First-principles data

r2SCAN gives F6InVZn in P312, trigonal a maximum site-projected spin moment of 1.688 Bohr magnetons.
PBEsol predicts that a Si dopant on a Ge site (site 3 of 3) in Fe6Ge6U in P6/mmm, hexagonal (16.7% Si) has a maximum site-projected spin moment of 1.362 Bohr magnetons.
HISS gives SrCuNiF6 in C2 a maximum site-projected spin moment of 1.810 Bohr magnetons.
PBEsol predicts that the (010) surface of CeS6Y3 in P2_1/m, monoclinic (5.9 Å film) has a maximum site-projected spin moment of 0.855 Bohr magnetons.
PBEsol gives a Li dopant on a Ni site (6-fold site) in Mo3Ni2O8 in P6_3mc, hexagonal (1 in 4) (remark: doubtful: the cells may differ in a second way, such as a distortion that only some of them made, so their differences needn't come from the stated change) a maximum site-projected spin moment of 1.508 Bohr magnetons.
HSE06 gives the (10-10) surface of Al5Mn in P-62m, hexagonal (4.0 Å film) a maximum site-projected spin moment of 3.792 Bohr magnetons.
r2SCAN gives a Ta dopant on a Ti site in tialite (Al2O5Ti) (1 in 6) a maximum site-projected spin moment of 0.167 Bohr magnetons.
N12 predicts that Te substituting for Cl (site 2 of 2) in Rb4AuICl2 in P2/m (1 in 8) (remark: doubtful: differences from other cells or methods may come from unequal k-meshes, smearings or other settings) has a maximum site-projected spin moment of 0.385 Bohr magnetons.
TPSSh gives Cs2UBr6 in Fm-3m a maximum site-projected spin moment of 2.074 Bohr magnetons.
PBEsol predicts that the (11-20) surface of HCoOCl in P63mc (4.9 Å film) has a maximum site-projected spin moment of 2.406 Bohr magnetons.
r2SCAN+D3(BJ) gives a two-dimensional (2D) nanosheet of Se2V in R3m, rhombohedral (2 layers) a maximum site-projected spin moment of 1.109 Bohr magnetons.
r2SCAN gives alpha-Cu2O7V2 (remark: not the ground state) a maximum site-projected spin moment of 0.677 Bohr magnetons. Experimentally, Cu2O7V2 (Fdd2) has an ordered moment of 0.84 μB (for Cu, 5 K, neutron powder diffraction).
r2SCAN gives PtU in Cmcm, orthorhombic (remark: doubtful: this method may have relaxed the cell to another structure than the given one) a maximum site-projected spin moment of 1.169 Bohr magnetons.
LDA gives a (110) thin film of Ag2AlTi (about 8 Å thick) a maximum site-projected spin moment of 0.760 Bohr magnetons.
r2SCAN+rVV10 predicts that a Pb dopant on an In site (6-fold site) in hexagonal In2S4Zn in P-3m1, trigonal (1 in 12) has a maximum site-projected spin moment of 0.175 Bohr magnetons.
r2SCAN+rVV10 gives spinel GeCu2O4 in I41/amd a maximum site-projected spin moment of 0.689 Bohr magnetons. Measurements on it find an ordered moment of 0.89 μB (for Cu, 2 K, neutron powder diffraction).
optPBE-vdW gives a two-dimensional (2D) nanosheet of MnMoO6Te a maximum site-projected spin moment of 4.421 Bohr magnetons.
r2SCAN+D4 gives a neutral vacant N site in C3N in Cmmm, orthorhombic (32-atom cell) (remark: doubtful: differences from other cells or methods may come from unequal k-meshes, smearings or other settings) a maximum site-projected spin moment of 2.905 Bohr magnetons.
AM05 predicts that Al6Co2Cu3Ni in Cm, monoclinic (remark: doubtful) has a maximum site-projected spin moment of 0.010 Bohr magnetons.
r2SCAN gives Cs2F2I4Ru in I4/mmm, tetragonal a maximum site-projected spin moment of 1.670 Bohr magnetons.
optB86b-vdW+U gives the (11-20) surface of CrFrSe2 in R-3m, rhombohedral (7.7 Å film) a maximum site-projected spin moment of 3.541 Bohr magnetons.
HSE06+D3 predicts that a sheet of MgVI4 in P2/m (1 layer) has a maximum site-projected spin moment of 2.683 Bohr magnetons.
HISS gives the (11-20) surface of AuMn2N in R-3m, rhombohedral (8.6 Å film) a maximum site-projected spin moment of 3.704 Bohr magnetons.
mBEEF predicts that F6KOs in R-3m, rhombohedral has a maximum site-projected spin moment of 2.265 Bohr magnetons.